(101̄0)-oriented WZ AlAs surface, 3.5 Å thick
functional: DFT-HSE06
electron affinity (EA): 2.83 eV
expt.: AlAs (F-43m): electron affinity = 3.5 eV (approximate value)

greenockite (CdS), As on the S site, doped with 5.56% arsenic and biaxially strained by -0.8% in the (0001) plane
functional: DFT-r2SCAN
total spin moment ms of the cell: 1 μB
highest spin magnetic moment among all atomic sites: 0.204 μB

(110)-oriented B2 CoAl surface, 16.2 Å thick
functional: PET-OMat-S (machine-learned potential)
γ_surf: 2.08 J/m^2

CoFe (P21/m), (010) surface, 7.9 Å film
functional: DFT-PBEsol
WF: 4.99 eV

hafnon (HfSiO₄)
functional: DFT-PBEsol
E_form: -3.31 eV per atom
expt.: formation enthalpy = -2050 kJ/mol (powder, 298 K, drop solution calorimetry)

(010)-oriented Ge₃Si₂C surface (Cm), 5.4 Å thick
functional: DFT-r2SCAN
remark: doubtful: it includes the strain energy of another functional's geometry
γ_surf: 1.24 J/m^2

ScYO₃ (R32)
functional: MACE-MPA-0+D3(BJ) (machine-learned potential)
isotropic shear modulus μ (Hill approximation): 71.14 GPa
Hill Young's modulus EH: 185.0 GPa
elastic modulus C11: 284.0 GPa
elastic modulus C12: 141.3 GPa
elastic modulus C13: 95.07 GPa
elastic modulus C33: 198.6 GPa

(001)-oriented Hg₂P₃Cl surface (C2/c), 11.2 Å thick
functional: HSE06@PBE
calculated smallest direct gap: 0.628 eV

B₂AsSb (R3m)
functional: DFT-HSE06
calculated smallest direct gap: 2.204 eV

(112̄0)-oriented ScGaAlN₃ surface (P3m1), 8.1 Å thick
functional: MACE-MPA-0+D3(BJ) (machine-learned potential)
γ_surf: 1.82 J/m^2

face-centered cubic Zr
functional: r2SCAN+rVV10
density of electronic states g(E) within roughly 0.4 eV on either side of the Fermi level: 1.322 states/eV per atom
direction-averaged ωp: 6.898 eV
orientation-averaged ρλ product: 5.888 10⁻¹⁶ Ω m²

(010)-oriented ordered Mg₀.₅Cd₀.₂₅Hg₀.₂₅Te surface (Cm), 11.7 Å thick
functional: DFT-PBE
electron affinity (EA): 3.99 eV